Calculations on a Mg₆Ir₂Ag(112̄0) slab in P3̄m1, #164 (6.8 Å film) with HISS yield a calculated band gap of 0.00 eV. With DFT-LDA, we obtain for a Sc₄SiPS₂(100) slab in I4̄m2, #119 (13.1 Å film) a work function of 3.99 eV. Experiment gives Lu2O3 (Ia-3) a Poisson's ratio of 0.287 (polycrystal, 95.7% dense, 293 K, sonic resonance). Experiment gives Lu2O3 (Mn2O3 type, Ia-3) a longitudinal speed of sound of 5.073 km/s (polycrystal, 293 K, 96% dense, resonance), a transverse speed of sound of 2.772 km/s (polycrystal, 293 K, 96% dense, resonance) and a Debye temperature of 376.1 K (polycrystal, 293 K, from elastic constants, 96% dense). With MACE-MPA-0 (machine-learned potential), we obtain for A-type Lu2O3 in P-3m1 an elastic constant C44 of 89.21 GPa, a Poisson's ratio (Hill average) of 0.350, a longitudinal speed of sound in a polycrystal of 4.789 km/s, a transverse speed of sound in a polycrystal of 2.301 km/s and an elastic Debye temperature of 330.2 K. Calculations on neutral antisite Mo on the Cu sublattice (next to 9 Al and 3 W) in WMoCu₂Al₈ in P312, #149 (36-atom cell, from the pure elements) with r2SCAN+SOC (remark: doubtful: it includes the strain energy of another functional's geometry) yield a defect formation energy of -1.62 eV. With HSE, we obtain for a Fe₂GeO₅(010) slab in Cmcm, #63 (9.8 Å film) a largest spin moment on one atom of 4.071 μB. Calculations on Sr at the Ca position in CaMnF₆ in P312, #149 (1 in 6) with HSEsol yield a calculated widest gap near the Fermi level of 5.559 eV, a calculated gap between filled and empty levels of 5.559 eV, a net spin moment of the cell of 18 μB and a largest spin moment on one atom of 2.621 μB. With r2SCAN+SOC, we obtain for a neutral W vacancy (site 2 of 4) in TiVW4N6 in Pm (24-atom cell) a density of states within about 0.4 eV of the Fermi level of 0.175 states/eV per atom. With HSE, we obtain for the (11-20) surface of CsFeGaF6 in P312 (10.8 Å film) a largest spin moment on one atom of 3.617 μB. With HSE06+D3, we obtain for ScSbSeTe₂ in C2/m, #12 a mean spacing of the layers of 10.12 Å. With HSE, we obtain for Li12Bi3Sb in Imm2 (remark: doubtful: it includes the strain energy of another functional's geometry) an energy of formation of -0.65 eV per atom. Calculations on ScAl₃As₄S₁₆ in I4̄, #82 with r²SCAN yield a hole mass (harmonic mean over directions) of 1.695 m_e. Experimentally, SrNb2O6 (P21/c) has a band gap of 4.18 eV (powder, UV-vis diffuse reflectance absorption edge). Calculations on SrNb₂O₆ in C2/m, #12 with r²SCAN yield a calculated band gap of 4.10 eV.